Calculated properties

Crystal, Space group, Case, Theory, Remark, Result, lab value
Ba2MnOF6, Cc, -, PBE+U, -, volume 15.5 Å³/atom, -
LaNbO4, Pmc21, -, SevenNet-l3i5 (machine-learned potential), -, volume 14.2 Å³/atom, LaNbO4 (C2/c): volume 13.85 Å³/atom (diffraction)
O6 Ru1 Sr2 Zr1, C2/m, "uniaxial strain ∥ [001]: -2.4%, transverse dimensions constant", WC, -, density of states within about 0.2 eV of the Fermi level 0.264 states/eV per atom; spin polarisation near the Fermi level -93.80 %; largest spin moment on one atom 1.310 μB, -
Al6 Ba2 Fe1 O12, R-3, -, r2SCAN, -, "calculated gap between filled and empty bands at the mesh's k-points, which can be wider than the band gap (0 if under 0.1 eV) 0.00 eV", -
Hf1 O4 V1, Cmmm, using the TiVO4 cell parameters, PBE, -, density of states within about 0.2 eV of the Fermi level 0.583 states/eV per atom; spin polarisation near the Fermi level 99.99 %; largest spin moment on one atom 0.971 μB, -
Nb1 W3, P4/mmm, -, r2SCAN, -, density of states within about 0.2 eV of the Fermi level 0.368 states/eV per atom; mean Fermi velocity 8.106 10⁵ m/s, -
ordered GaTe0.25Se0.25S0.5, P3m1, "biaxial ε∥ = -0.8%, (0001) plane", PBE+D3(BJ), doubtful: the gap is so narrow that the bands may be inverted, mean electron mass 0.16 m_e, -
tetragonal SrTiO3, I4/mcm, -, PBEsol, without LO-TO splitting, top optical phonon 819 cm-1, "SrTiO3 (cubic perovskite, Pm-3m): highest zone-centre phonon 546 cm⁻¹ (earlier experimental reports)"
ordered Ba0.5Sr0.5Hf0.5Zr0.5O3, Pmmm, -, r2SCAN, -, mean electron mass 0.51 m_e, -
Ge2 Sb2 Se1 Te4, Cm, -, MACE-MPA-0 (machine-learned potential), -, energy of formation -0.11 eV/atom, -
Ni1 Pd2 Pt1, Pmm2, -, EAM (force field), -, lowest optical phonon at the zone centre (negative if imaginary) 82.14 cm⁻¹, -
ordered Ga0.5Al0.5N, P3m1, -, WC, -, calculated band gap 2.83 eV, -
TiGe2O6, C2, +0.75% biaxial strain in the (001) plane, PBEsol, -, volume 15.3 Å³/atom, -
tantalum diantimonide (TaSb2), C2/m, -, PBEsol, -, calculated band gap 0.00 eV, "band gap 0 eV (a metal, no gap)"
Ge1 O4 Zn3, Cm, -, PBEsol, doubtful, shortest distance from O to its first shell of neighbours 1.870 Å; longest distance from O to its first shell of neighbours 2.154 Å, -
ordered AlAs0.5Sb0.5, R3m, -, LDA, -, mean electron mass 0.10 m_e, -
Mo3 Ti1, R-3m, -, PBE, -, density of states within about 0.2 eV of the Fermi level 0.788 states/eV per atom; mean Fermi velocity 5.402 10⁵ m/s, -
Mo3 Nb1 Se8, Pmm2, "biaxial ε∥ = -0.75%, (001) plane", PBE+D3(BJ), -, "energy relative to the unstrained cell 1.084 meV/atom; mean in-plane stress, positive in tension -1.005 GPa", -
high cristobalite (silica), -, -, PBEsol, -, mean electronic relative permittivity 2.091; long-wavelength refractive index (mean over directions) 1.446; birefringence (extraordinary less ordinary index) 0.000, "refractive index 1.466 (high-temperature cristobalite (cubic), at 589 nm, high-temperature form); SiO2 (quartz (amethyst), P3121): size of the birefringence 0.009 (single crystal); SiO2 (α-quartz, P3121): electronic permittivity 2.4"
MnWF6, R-3, -1.6% biaxial strain in the (0001) plane, PET-OMat-S (machine-learned potential), -, volume 16.3 Å³/atom, -
ordered Ba0.5Sr0.5Ga4, C2/m, under uniaxial strain of +2% in the [100] direction, PBE, -, lattice constant a 11.98 Å; lattice constant b 4.579 Å; lattice constant c 9.050 Å; density 5.688 g/cm³; mean distance to the nearest neighbour 2.810 Å; shortest distance from Ba to its first shell of neighbours 3.498 Å, -
O6 Pb2 Ta1 Ti1, P4/mmm, at 12 GPa, PBE, -, lattice constant a 3.956 Å; lattice constant c 7.912 Å; density 9.914 g/cm³; mean distance to the nearest neighbour 2.116 Å; mean distance from the Ti site to its 6 nearest neighbours 1.975 Å, -
PtPd2Cd, C2/m, +2.25% biaxial strain in the (100) plane, PBE, -, density of states within about 0.2 eV of the Fermi level 0.842 states/eV per atom; mean Fermi velocity 3.261 10⁵ m/s, -
Cd4 Hg2 Se5 Te1, P3m1, -, Stillinger-Weber (force field), -, lowest optical phonon at the zone centre (negative if imaginary) 27.25 cm⁻¹, -